DFT-LDA gives an aluminum atom occupying a zinc lattice site (AlZn) (site 3 of 3) in ordered Cd₀.₂₅Zn₀.₇₅Te [Pm, No. 6] (Al doping level: 8.33%) a calculated largest gap near E_F of 0.979 eV and a calculated ε(lowest unoccupied) − ε(highest occupied) of 0.000 eV.
r2SCAN meta-GGA predicts that a neutral Y vacancy in LaYAl2O6 [R32] (40-atom cell) has a calculated largest gap near E_F of 4.996 eV and a calculated ε(lowest unoccupied) − ε(highest occupied) of 0.000 eV.
HSE06 hybrid DFT gives Y3ScO6 [R3] a calculated largest gap near E_F of 6.184 eV and a calculated ε(lowest unoccupied) − ε(highest occupied) of 6.184 eV.
HSE06@PBE predicts that LuGaO₃ [C2/m, No. 12] has a calculated largest gap near E_F of 4.783 eV and a calculated ε(lowest unoccupied) − ε(highest occupied) of 4.783 eV.
DFT (PBEsol) gives a nitrogen atom occupying an oxygen lattice site (NO) (3-fold site) in ordered Sn₀.₅Si₀.₅O₂ [Cmmm, No. 65] (1 of 16 replaced) a calculated largest gap near E_F of 1.363 eV and a calculated ε(lowest unoccupied) − ε(highest occupied) of 0.486 eV.
DFT (PBEsol) predicts that ordered Ge₁.₅Si₁.₅N₄ [Pm, No. 6] has a calculated largest gap near E_F of 3.146 eV and a calculated ε(lowest unoccupied) − ε(highest occupied) of 3.146 eV.
DFT (PBE) gives InGa2Al3N6 [P3m1] a calculated largest gap near E_F of 1.142 eV and a calculated ε(lowest unoccupied) − ε(highest occupied) of 1.142 eV.
DFT (PBE) gives P substituting for O (next to 2 Ge and 1 Sn) in SnGeO4 [P21/c] (6.25% P) (remark: doubtful) a calculated largest gap near E_F of 0.424 eV.
optB86b-vdW+U predicts that a copper atom occupying a zinc lattice site (CuZn) (site 3 of 4) in MgZn₂O₃ [P3m1, No. 156] (Cu doping level: 25%) has a calculated largest gap near E_F of 0.232 eV and a calculated ε(lowest unoccupied) − ε(highest occupied) of 0.000 eV. In the lab, MgZn2O3 (alloy, P63mc) shows a band gap of 3.99 eV (film, optical transmission).
HSE06 hybrid DFT gives the neutral scandium vacancy (VSc) in ordered Sc₀.₅In₀.₅N [C2/m, No. 12] (32-atom supercell) (remark: doubtful: the moment doesn't fit the electron count, so bands are partly filled on this k-mesh) a calculated largest gap near E_F of 2.278 eV, a calculated ε(lowest unoccupied) − ε(highest occupied) of 0.000 eV, a total spin magnetic moment of the cell of 1.253 Bohr magnetons and a highest spin moment of any atom of 0.359 Bohr magnetons.
PBE0 gives ordered SnGe₁.₅Si₀.₅N₄ [Cm, No. 8] a calculated largest gap near E_F of 3.128 eV and a calculated ε(lowest unoccupied) − ε(highest occupied) of 3.128 eV.
HSE06 hybrid DFT predicts that calcium hexaboride [Pm3̄m, No. 221] (remark: doubtful) has a calculated largest gap near E_F of 0.353 eV and a calculated ε(lowest unoccupied) − ε(highest occupied) of 0.353 eV. Measurements on CaB6 (Pm-3m) find a band gap of 1.15 eV (cubic hexaboride, single crystal, ARPES combined with RIXS and x-ray absorption).
LAK gives the neutral antimony vacancy (VSb) in Al₃As₂Sb [Imm2, No. 44] (30-atom supercell) a calculated largest gap near E_F of 0.440 eV and a calculated ε(lowest unoccupied) − ε(highest occupied) of 0.314 eV.
PBE0 predicts that ordered Mg₀.₅Cd₀.₂₅Zn₀.₂₅S [Pm, No. 6] has a calculated largest gap near E_F of 4.008 eV and a calculated ε(lowest unoccupied) − ε(highest occupied) of 4.008 eV.
HSE06@PBE gives the neutral oxygen vacancy (VO) in α-cristobalite silica (24-atom supercell) a calculated largest gap near E_F of 6.971 eV and a calculated ε(lowest unoccupied) − ε(highest occupied) of 6.971 eV. In the lab, undoped SiO2 (quartz, P3121) shows a band gap of 9.0 eV (approximate).
PW91 gives rutile hafnium oxide a calculated largest gap near E_F of 3.974 eV and a calculated ε(lowest unoccupied) − ε(highest occupied) of 3.974 eV. Experimentally, HfO2 (phase not stated) has a band gap of 5.5 eV.